- FeNi2Br6 (iron nickel bromide) in C2/m: rev-vdW-DF2 net magnetization 0.89 μB per atom
- intermetallic Fe3Co, thin (010)-oriented layer, approx. thickness: 8 Å, orientation: {110} (parent cubic basis), substitution: Pd for outermost Co: DFT (PBE) work function φ 4.86 eV
- (11-20) ε-Hf3N2 surface, d_slab = 9.6 Å: DFT (PBEsol) E_surf 2.67 J/m²
- Ta3Nb3Ru2C4 in P-3m1, Ge substituting for Ru, 16.7% Ge: DFT (r2SCAN) density of states within about 0.4 eV of the Fermi energy 0.470 states/eV per atom
- calcium disilicide in P4332, neutral Si vacancy defect (v_{Si}), 24-atom supercell, Si-rich conditions: DFT (PBE) (remark: doubtful) formation energy E_f 0.83 eV
- (100) intermetallic VCo3 surface in I4/mmm, d_slab = 5.2 Å: PET-OMat-S (machine-learned potential) E_surf 2.85 J/m²
- Ga5Sb3PAs in P1: DFT (PBE) ρ_calc 5.119 g/cm³, mean nearest-neighbour distance 2.506 Å, a-axis lattice constant 5.975 Å, lattice parameter b 7.297 Å, length of lattice vector c 7.322 Å, mean nearest-neighbour (NN) distance of phosphorus for a coordination number of 4 2.417 Å
- zircon-type thorium(IV) silicate, Y substituting for Th (Y_{Th}), 1 in every 8 substituted: DFT (r2SCAN) energy of substitution 3.69 eV
- (110) B2 CdCa surface in Pm-3m, d_slab = 16.0 Å: DFT (PBEsol) work function φ 3.24 eV
- VWN2 (vanadium tungsten nitride) in Imm2, neutral N vacancy defect (Va_{N}), 32-atom host supercell, chemical potentials taken from the elemental phases: r²SCAN+SOC (remark: doubtful: it includes the strain energy of another functional's geometry) formation energy E_f 2.29 eV
- (110) zinc blende gallium mononitride surface, d_slab = 6.4 Å: DFT (PBEsol) E_surf 1.92 J/m²
- ZrC, (001) film, about 12 Å thick: DFT (PBEsol) work function φ 4.17 eV
- SnSiO4 in I41/amd, (110) surface, 9.3 Å film: DFT (PBEsol) E_vac − E_VBM 7.91 eV
- diantimony trisulfide in R-3m, 2D sheet, thickness of 3 layers: PBE+D3(BJ) cleavage energy 0.36 J/m²
- MgInAl2Si2 (magnesium indium aluminum silicide) in Pmn21, (100)-oriented surface, d_slab = 6.0 Å: DFT (LDA) E_surf 0.84 J/m²
- (100) rutile tin(IV) oxide surface in P42/mnm, d_slab = 11.9 Å: DFT (r2SCAN) E_vac − E_VBM 8.46 eV; vs measured: SnO2 (P42/mnm): ionisation energy = 8.6 eV
- CuCd2GaSe4 (copper cadmium gallium selenide) in I-42m, Pb substituting for Ga (Pb_{Ga}), 1 in every 4 substituted: DFT (PBE) energy of substitution 1.11 eV
- intermetallic RuPtAuCu in Pmm2: DFT (r2SCAN) (remark: doubtful) net magnetization 0.39 μB per atom
- CsCl-type AuMg: vdW-DF-cx cell volume per atom 17.6 Å^3/atom; vs measured: volume = 17.31 Å³/atom (diffraction)
- VWS3Se in P3m1: PBE+D3(BJ) a-axis lattice constant 3.177 Å, length of lattice vector c 12.11 Å
- (10-10) Cd6Te5Se surface in P31m, d_slab = 6.9 Å: DFT (PBE) E_vac − E_VBM 5.53 eV
- ScAl2As3 (scandium aluminum arsenide) in P-6m2, Pb substituting for Al (Pb_{Al}), Pb doping level: 25%: optB88-vdW density of states within about 0.4 eV of the Fermi energy 0.386 states/eV per atom
- ZnSiS3 in R3m, sheet, 2 layers: PBE+D3(BJ) density of states within about 0.2 eV of the Fermi energy 0.242 states/eV per atom
- (001) rock salt yttrium(III) nitride surface, d_slab = 12.3 Å: WC (remark: doubtful: the gap is so narrow that the bands may be crossed or inverted) theoretical smallest valence-to-conduction band gap at the same k-point 0.141 eV; vs measured: bulk YN (Fm-3m): smallest direct gap = 1.45 eV (powder, optical absorption edge)
- malayaite (SnCaSiO5): DFT (LDA) formation enthalpy -2.77 eV per atom
- SnSb2Te4, Fe substituting for Sn (Fe_{Sn}) in a sheet, 1 in every 4 substituted: DFT (PBEsol) M_tot per cell 4 μ_B, largest atomic spin magnetic moment 3.059 μ_B
- (0001) dhcp cobalt metal surface, d_slab = 9.9 Å: DFT (r2SCAN) (remark: doubtful: it includes the strain energy of another functional's geometry) E_surf 2.27 J/m²; vs measured: Co (phase not stated): mean surface energy = 2.282 J/m² (high temperature, printed temperature unit doubtful)
- SrNiO2 (strontium nickel oxide) in Cmcm, (001)-oriented surface, d_slab = 7.4 Å: DFT (LDA) largest atomic spin magnetic moment 1.212 μ_B
- CdZnTe2 in P3m1, (11-20) surface, 9.0 Å film: WC E_vac − E_VBM 5.48 eV
- CdZnS2 (cadmium zinc sulfide) in R3m, (11-20)-oriented surface, d_slab = 5.9 Å: DFT (PBE) E_vac − E_VBM 5.92 eV
- fluorite ceric oxide, Zr substituting for Ce (Zr_{Ce}), 1 in every 8 substituted: DFT (PBE) energy of substitution 0.65 eV
- chalcopyrite cadmium germanium diarsenide in I-42d, B substituting for Ge (B_{Ge}), 1 in every 8 substituted: DFT (r2SCAN) energy of substitution 1.28 eV